Computed values

| Compound | Symmetry | System | Method | Remark | Result | experimental value |
|---|---|---|---|---|---|---|
| Au4Ti | C2/m, #12 | Ru_Ti, 1 out of 6 | PBEsol | - | spin polarization near the Fermi level -1.67 % | - |
| InMn4Hf | F-43m, #216 | neutral In_Hf, vs. pure elements, 24 atoms/cell | r²SCAN | doubtful | energy of formation 0.71 eV | - |
| PtGaSi | P4/nmm | (101) surface, 10.1 Å film | MVS | - | work function φ 4.96 eV | - |
| CoCs3Cl5 | I4/mcm, #140 | Br_Cl (next to 1 Co), 1 out of 20 | r²SCAN | - | total spin moment per cell 12 μ_B; largest on-site spin moment 2.543 μ_B | - |
| GeI2 | R-3m, #166 | Te_I (site 2 of 3), with 4.17% tellurium | DD-r²SCANH | doubtful: the moment doesn't fit the electron count, so bands are partly filled on this k-mesh | calculated largest energy gap near the Fermi level 2.060 eV; calculated HOMO-LUMO gap 0.000 eV; total spin moment per cell 0.500 μ_B; largest on-site spin moment 0.162 μ_B | undoped GeI2 (P-3m1): band gap = 2.59 eV (optical measurement) |
| L12 AgPt3 | Pm-3m, #221 | - | PBEsol | - | electronic DOS in a window of about ±0.2 eV centered on the Fermi energy 0.875 states/eV per atom | - |
| ZnCd2Te3 | P1, #1 | Se_Te (site 6 of 6), 1 out of 12 | r²SCAN | - | cell length a 4.499 Å; unit cell dimension b 7.824 Å; lattice parameter c 11.93 Å; mean dopant–neighbour distance over the 4 closest atoms 2.642 Å; relative change in volume per atom -1.670 % | - |
| Sc2InGaN4 | R3m | Hg substituting for In, 1 in 4 | r²SCAN+rVV10 | - | total spin moment per cell 1 μ_B; largest on-site spin moment 0.164 μ_B | - |
| AlGa2PAs2(010) | Imm2, #44 | 11.9 Å slab | PBEsol | - | calculated VBM–CBM gap 0.84 eV | - |
| Hg2SiTe4 | I-42m, #121 | - | PET-MAD-S 1.6 (machine-learned potential) | - | elastic stiffness c44 19.35 GPa; VRH Poisson's ratio 0.297; longitudinal wave velocity of the polycrystalline aggregate 2.497 km s⁻¹; polycrystalline transverse sound velocity 1.341 km s⁻¹; Debye characteristic temperature from elastic data 136.5 K | - |
| In4Ga3P6As | Imm2 | neutral In vacancy (site 2 of 4), 28-atom cell | r²SCAN+D3(BJ) | doubtful: the moment doesn't fit the electron count, so bands are partly filled on this k-mesh | total spin moment per cell 1.344 μ_B; largest on-site spin moment 0.215 μ_B | - |
| SnAs | R3m, #160 | 2D sheet, 3-layer | rMS-RPBEl | - | electron affinity χ 4.27 eV | - |
| eulytine (Bi4Si3O12) | - | Ni_Bi, 1 out of 8 | PBEsol+U | doubtful: the moment doesn't fit the electron count, so bands are partly filled on this k-mesh | total spin moment per cell 1.142 μ_B; largest on-site spin moment 1.799 μ_B | - |
| Pb4SnSe2Te3 | Imm2 | (010) surface, 9.5 Å film | HSE06 | - | electron affinity χ 3.59 eV | - |
| RuIrNi2Al4 | R-3m | (11-20) surface, 4.1 Å film | PBEsol | - | electronic DOS in a window of about ±0.2 eV centered on the Fermi energy 0.591 states/eV per atom | - |
| SnZrPtSTe4Se | Cm | - | r²SCAN | doubtful: the gap is so narrow that the bands may be inverted | average electron effective mass 0.86 m_e | - |
| ordered Hf2CSi0.5Ge0.5(11-20) | P-6m2, #187 | 6.5 Å slab | PBEsol | doubtful: the cell's symmetry or starting geometry may have kept it from a lower structure | work function φ 3.40 eV | - |
| InAuZr(10-10) | P-62m, #189 | 18.7 Å slab | HSE06 | - | calculated VBM–CBM gap 0.00 eV | - |
| IrV8(100) | I4/mmm, #139 | 8.9 Å slab | PBEsol | - | work function φ 4.09 eV | - |
| hafnon (HfSiO4) | - | Pd_Hf, 1 out of 8 | r²SCAN | - | ΔE_sub 13.24 eV | - |
| AgGeSeS2 | C2/m, #12 | 2D sheet, 1-layer-thick film | LDA | - | formation energy -0.18 eV atom⁻¹ | - |
| BaAuGe | P-6m2 | (11-20) surface, 11.1 Å film | r²SCAN | - | electronic DOS in a window of about ±0.2 eV centered on the Fermi energy 0.759 states/eV per atom | - |
| Y4BiAs2Se | P2/m | neutral Y vacancy (next to 3 As, 2 Bi and 1 Se), 32-atom cell | optPBE-vdW | - | electronic DOS in a window of about ±0.4 eV centered on the Fermi energy 0.217 states/eV per atom | - |
| Ca2HFCl2 | P-4m2, #115 | - | r²SCAN+D3(BJ) | - | bulk elastic modulus 56 GPa | - |